{"compound": "CsRbHOCl", "space_group": "P1", "system": "+1.5% biaxial strain in the (001) plane", "method": "HISS", "average volume per atom [Å^3/atom]": 29}
{"compound": "BiSbAlS4Br", "space_group": "Cm", "system": "(001)-plane biaxial strain: -0.8%", "method": "rVV10", "average volume per atom [Å^3/atom]": 24}
{"compound": "Sc6As3TeSe2", "space_group": "C2/m", "method": "mBEEF", "average volume per atom [Å^3/atom]": 22}
{"compound": "Al2In3As2NP2", "space_group": "Cm", "method": "r2SCAN", "average volume per atom [Å^3/atom]": 22}
{"compound": "In3BAs3Sb", "space_group": "Pm", "method": "SOGGA", "average volume per atom [Å^3/atom]": 25}
{"compound": "BeCd2MgSSe3", "space_group": "Pm", "method": "B3PW91", "average volume per atom [Å^3/atom]": 24}
{"compound": "Pt2CaGe2", "space_group": "I4/mmm", "method": "r2SCAN+SOC", "average volume per atom [Å^3/atom]": 19}
{"compound": "B20 NiSi", "system": "(001)-plane biaxial strain: -1%", "method": "HSE06", "average volume per atom [Å^3/atom]": 11, "lab value": "unstrained NiSi (Pnma): volume 12.09 Å³/atom (diffraction)"}
{"compound": "InTlAg2I4", "space_group": "P2/m", "method": "PBEsol", "average volume per atom [Å^3/atom]": 33}
{"compound": "PbSnNb10", "space_group": "C2/m", "system": "-0.75% axial strain in the [100] direction", "method": "PET-OMAD-S (machine-learned potential)", "average volume per atom [Å^3/atom]": 18}
{"compound": "ordered NbAs0.5P0.5", "space_group": "Pmc21", "method": "HISS", "average volume per atom [Å^3/atom]": 17}
{"compound": "Ga2In3P2Sb3", "space_group": "R3m", "method": "r2SCAN", "average volume per atom [Å^3/atom]": 29}
{"compound": "CdAgCsO2", "space_group": "C2/m", "method": "r2SCAN+rVV10", "average volume per atom [Å^3/atom]": 20}
{"compound": "MgRb2CsI5", "space_group": "Immm", "method": "r2SCAN", "average volume per atom [Å^3/atom]": 47}
{"compound": "Be4S3O", "space_group": "Cm", "method": "PBEsol", "average volume per atom [Å^3/atom]": 12}
{"compound": "AuCa2", "space_group": "I4/mmm", "method": "PBEsol", "average volume per atom [Å^3/atom]": 28}
{"compound": "Cu5Au", "space_group": "P4/mmm", "method": "EAM (force field)", "average volume per atom [Å^3/atom]": 13}
{"compound": "Sr2N2Cl", "space_group": "C2/c", "method": "HISS", "average volume per atom [Å^3/atom]": 20}
{"compound": "Cu4AgZr", "space_group": "F-43m", "method": "PET-OMat-S (machine-learned potential)", "average volume per atom [Å^3/atom]": 14}
{"compound": "ZnHg2BeTe4", "space_group": "R3m", "system": "(10-10)-plane biaxial strain: +1.2%", "method": "r2SCAN", "average volume per atom [Å^3/atom]": 31}
{"compound": "Ga3AlSbAs3", "space_group": "Pm", "method": "HSE06", "average volume per atom [Å^3/atom]": 24}
{"compound": "NiCoZrSi2", "space_group": "I-4m2", "method": "MS-PBEl", "average volume per atom [Å^3/atom]": 14}
{"compound": "NiCaSi2", "space_group": "P63/mmc", "method": "r2SCAN+rVV10", "average volume per atom [Å^3/atom]": 17}
{"compound": "Al3GaAsSb3", "space_group": "Amm2", "method": "HSE06", "average volume per atom [Å^3/atom]": 28}